According to LDA, ScGaN2 in R-3m has a directional harmonic mean hole mass ⟨1/m_h*⟩⁻¹ of 0.635 m₀.
At the r²SCAN level, CaMgZn2In in I-4m2 shows a volume of 22 Å³/atom.
According to r²SCAN, TaNb3Mo4 in Pmmm (-0.8% uniaxial strain along [010]) (remark: without LO-TO splitting) has a maximum zone-center phonon frequency (no LO-TO splitting) of 256 1/cm.
According to GGA-PBEsol, SrGaInS4 in P4/nbm (remark: without LO-TO splitting) has a maximum zone-center phonon frequency (no LO-TO splitting) of 370 1/cm.
At the GGA-PBEsol level, Zr₃GeO₈ in P4̄3m shows a lowest zone-center optical phonon frequency (negative if imaginary) of 149.8 1/cm.
According to r²SCAN, In₇P₂As₅ in R3m has a volume of 28 Å³/atom.
At the rSCAN level, Ba2Rh2Si3Ge3 in C2 (-1.5% uniaxial strain along [001]) shows a N(E) within ~0.2 eV of E_F of 0.402 states/eV per atom.
According to PET-OMAD-S (machine-learned potential), La₂LiZnSi₂ in P6̄m2 has a C44 of 41.71 GPa, a VRH Poisson's ratio of 0.260, a longitudinal sound velocity v_l (polycrystalline) of 4.676 km/s, a shear sound speed (polycrystalline) of 2.664 km/s and a θ_D from elastic constants of 317.1 K.
According to SG4, V₃NbRu₂ in P4/mmm has a volume of 14 Å³/atom.
Measurements on unstrained TeO2 (alpha-TeO2 (paratellurite), P41212) find a smallest direct gap of 3.79 eV (powder, diffuse reflectance spectroscopy). At the HSE level, TeO₂ in C2 (under biaxial strain of +1.5% in the (100) plane) shows a theoretical minimum direct energy gap of 4.313 eV.
At the N12 level, ordered Ga₀.₆Al₀.₄P₀.₆As₀.₄ in Imm2 shows an effective mass of electrons of 0.28 m₀.
At the HSE level, Ca3GaN in Pm-3m shows an enthalpy of formation of -0.6 eV/atom.
According to HSE, PtAlO2 in R-3m has a lowest zone-center optical phonon frequency (negative if imaginary) of 185.5 1/cm.
According to r²SCAN, AgAuTe2 in P3m1 has a ρλ figure of merit for basal-plane transport of 13.26 10⁻¹⁶ Ω m² and a ρλ product along [001] of 17.99 10⁻¹⁶ Ω m².
At the r²SCAN level, Ga5NPAs3 in Cm shows an a-axis length of 12.64 Å, a lattice parameter b of 3.827 Å, a lattice parameter c of 9.333 Å, a volumetric mass density of 5.261 g/cm^3, a mean nearest-neighbour (NN) spacing of 2.234 Å and a conventional unit-cell parameter β of 120.1 °.
According to HSE, GaVO₄ in I4₁/a (remark: doubtful: it relaxed to a cell whose proportions differ from the given one's by over 8%) has a lowest zone-center optical phonon frequency (negative if imaginary) of 41.72 1/cm.
At the PET-OMAD-S (machine-learned potential) level, MgSnBi2 in I-42d shows an enthalpy of formation of 0.0 eV/atom.
According to GGA-PBEsol, Zr₄CuGa in I422 has a bulk elastic modulus of 117 GPa.
According to GGA-PBEsol, Mg3Zn4Te7 in R3m has a directional harmonic mean hole mass ⟨1/m_h*⟩⁻¹ of 0.282 m₀, a shear modulus (VRH average) of 16.61 GPa, an aggregate Young's modulus Y (VRH) of 44.17 GPa, a C11 of 69.58 GPa and a C12 of 30.42 GPa.
At the GW (G0W0@PBEsol) level, TlSbF6 in R-3m shows a theoretical minimum direct energy gap of 8.185 eV.
At the MS2 level, Ti₂Al₃ in Fdd2 shows a N(E) within ~0.2 eV of E_F of 0.548 states/eV per atom.
As measured, InVO4 (Cmcm) has a bulk modulus of 69 GPa (powder, synchrotron X-ray diffraction in a diamond-anvil cell). At the GGA-PBEsol level, CrVO4-type InVO₄ shows a bulk elastic modulus of 82 GPa.
According to r²SCAN, Cr3Si-type Mo₃Sn (under biaxial strain of -2% in the (001) plane) (remark: without LO-TO splitting) has a maximum zone-center phonon frequency (no LO-TO splitting) of 265 1/cm.
At the HSE level, MgRh2ZnGa2 in P-3m1 shows a lowest zone-center optical phonon frequency (negative if imaginary) of 77.59 1/cm.